DFT results

- Hg2Mo2O7 (space group P-1): DFT (r2SCAN) theoretical Kane energy EP of the lowest direct interband transition 0.32 eV
- cubic Li3AgH (space group Pm-3m, no. 221): DFT (r2SCAN) atomic volume 13 Å3/atom
- cubic SrSb3 (space group Pm-3m, no. 221): r2SCAN+rVV10 formation energy from the elements -0.5 eV per atom
- orthorhombic K2NaPtGe4 (space group Pmmn, no. 59): r2SCAN+rVV10 atomic volume 26 Å3/atom
- cubic RhCuBe2 (space group Fm-3m, no. 225): anisotropic Eliashberg theory in PBEsol critical temperature within the anisotropic Migdal–Eliashberg formalism 0.0 K
- orthorhombic LiSi2P3 (space group Imm2, no. 44): DFT (r2SCAN) atomic volume 19 Å3/atom
- Bf-titanium monoboride: PBEsol, at 300 K with vibrations atomic volume at 300 K with phonon contributions (PBEsol) 10.49 Å3/atom; vs measured: TiB (Pnma): volume = 10.67 Å³/atom (diffraction)
- orthorhombic GaSBr (space group Pnma, no. 62): r2SCAN+rVV10 D_calc 3.83 g/cm³, energy relative to competing phases 29 meV atom⁻¹, cohesive energy (E_coh) 3.38 eV per atom
- monoclinic HfSn2O4 (space group P21/c, no. 14): DFT (r2SCAN) atomic volume 17 Å3/atom
- ThCr2Si2-type BaRh2As2 (space group I4/mmm): DFT (r2SCAN) ħω_p (r²SCAN) 4.10 eV, r2SCAN resistivity of a square wire of width 8 nm at 300 K 49.2 micro-ohm cm, phonon contribution to the electrical resistivity at 77 K (Ziman formula) 7.15 micro-ohm cm, phonon-limited temperature coefficient of resistivity α (r2SCAN, 300 K) 0.35 % per K, Drude mean free time of electrons at 300 K from the r2SCAN functional 7.4 fs, resistivity ratio of the least conductive to the most conductive direction at the r2SCAN level 1.19
- MoZn3 (space group Pm-3m): r2SCAN, for the best-conducting or the mean polarisation energy of the lowest-lying plasmon mode for the most conducting or the mean polarization 15.45 eV
- orthorhombic lanthanum lutetium oxide (LaLuO3) (space group Pnma, no. 62): DFT (r2SCAN) shear elastic modulus 75 GPa, elastic modulus (E) 193 GPa